Task: estimate the HSEsol result for antiperovskite Ca3SnO (+3.6% shear strain between [001] and [110]).
Answer: calculated band gap 0.3 eV

Task: estimate the HSE06 result for the lead titanium tin oxide Pb3Ti2SnO9 (space group P4mm) (+0.75% biaxial strain in the (001) plane).
Answer: calculated band gap 2.9 eV

Q: What does PBEsol give for the calcium tin titanium oxide CaSnTi2O6 (space group Pmm2)?
A: The calculated band gap is 1.8 eV.

Task: estimate the HSE06@PBE result for HfSi2O6 (space group C222) (at 8 GPa).
Answer: calculated band gap 6.7 eV

Q: What does PBE0 give for the indium scandium nitride In5ScN6 (space group P31m)?
A: The calculated band gap is 2.3 eV.

Task: estimate the HSEsol result for the indium thallium aluminum antimonide In3Tl2AlSb6 (space group C222).
Answer: calculated band gap 0.0 eV

Task: estimate the PBE+D3(BJ) result for the hafnium zirconium selenide Hf3Zr2Se10 (space group P-3m1) (remark: doubtful: the gap is so narrow that the bands may be crossed or inverted).
Answer: calculated band gap 0.1 eV

Q: What does PBEsol give for Ga4P2AsSb (space group P-42m) (on the lattice of In4P2AsSb)?
A: The calculated band gap is 0.0 eV.

Q: What does PBEsol give for the indium aluminum nitride InAlN2 (space group P3m1)?
A: The calculated band gap is 0.3 eV.
Experimentally, Al0.5In0.5N (alloy, wurtzite, P63mc) has an optical gap of 2.56 eV (film, sputtered on sapphire, degenerate n-type 10^20-10^21 cm-3, Burstein-Moss shifted).

Task: estimate the HSEsol result for a free-standing 2D crystal of molybdenum selenide MoSe2.
Answer: calculated band gap 2.0 eV

Task: estimate the PBE result for rock-salt NbC (space group Fm-3m) (on the lattice of NbN).
Answer: calculated band gap 0.0 eV
Experiment gives unstrained NbC (Fm-3m) a band gap of 0 eV (a metal, no gap).

Task: estimate the HSE03 result for HfGeO4 (space group Cmmm).
Answer: calculated band gap 3.1 eV

Q: What does PBE give for a free-standing 2D crystal of Sn2SSe2Te (on the lattice of Zr2SSe2Te)?
A: The calculated band gap is 0.0 eV.

Task: estimate the PBEsol result for PbTiO3 (space group Amm2) (-0.75% biaxial strain in the (001) plane).
Answer: calculated band gap 2.0 eV

Q: What does r2SCAN give for RuNiSi2 (space group P21) (+1% uniaxial strain along [010])?
A: The calculated band gap is 0.0 eV.

Task: estimate the HSE06@PBE result for the lead tin zirconium oxide PbSnZr2O6 (space group P4/mmm).
Answer: calculated band gap 3.1 eV

Q: What does PBEsol give for CdZn4S4Se (space group R3m)?
A: The calculated band gap is 1.4 eV.

Q: What does SCAN give for Ce (space group Cmcm)?
A: The calculated band gap is 0.0 eV.
In the lab, Ce (γ, cubic) shows a band gap of 0 eV (metallic, no gap).

Q: What does GFN1-xTB (tight binding) give for GeSi7 (space group R3)?
A: The calculated band gap is 0.0 eV.

Q: What does PBEsol+D3(BJ) give for Cu2O (space group Pn-3m) (+2.4% biaxial strain in the (110) plane)?
A: The calculated band gap is 0.5 eV.
As measured, unstrained Cu2O (cuprite, Pn-3m) has a band gap of 2.17 eV.

Task: estimate the PBE result for LaTaP2F2 (space group R-3m).
Answer: calculated band gap 0.0 eV

Q: What does LDA+SOC give for simple cubic Bi (at 3 GPa)?
A: The calculated band gap is 0.0 eV.
Measurements on Bi (phase not stated) find a band gap of 0.8 eV (monolayer, planar honeycomb bonded to SiC(0001), topologically nontrivial gap).

Task: estimate the GW (G0W0@PBEsol) result for the magnesium zinc oxide MgZnO2 (space group R3m).
Answer: calculated band gap 3.2 eV
In the lab, Mg0.5Zn0.5O (alloy) shows a band gap of 4.5 eV (film, metastable solid solution).

Q: What does PBEsol give for Sc4Al3N7 (space group R-3m) (-1% biaxial strain in the (0001) plane)?
A: The calculated band gap is 0.3 eV.

Task: estimate the vdW-DF2 result for TaVCN (space group P-6).
Answer: calculated band gap 0.0 eV

Q: What does LDA give for the indium aluminum antimonide InAlSb2 (space group P-4m2) (at 4 GPa)?
A: The calculated band gap is 0.7 eV.

Q: What does r2SCAN give for C15 SrPd2 (space group Fd-3m) (on the lattice of CaPd2)?
A: The calculated band gap is 0.0 eV.

Task: estimate the HSE06@PBE result for Sn3PO4F3 (space group R3).
Answer: calculated band gap 4.9 eV
In the lab, it shows an optical gap of 4.31 eV (at room temperature, by diffuse reflectance, on a powder).

Q: What does PBE0 give for Cd4SeTe3 (space group R3m)?
A: The calculated band gap is 1.7 eV.

Task: estimate the PBEsol result for the hafnium tungsten titanium oxide HfWTi2O8 (space group Pmm2) (-1.5% biaxial strain in the (001) plane).
Answer: calculated band gap 0.0 eV

Task: estimate the HSE06@PBE result for NaSi2N3 (space group Cmc2_1) (+3.38% shear strain between [100] and [001]).
Answer: calculated band gap 5.7 eV

Q: What does HSE06@PBE give for GeSnO3 (space group Pm-3m)?
A: The calculated band gap is 3.2 eV.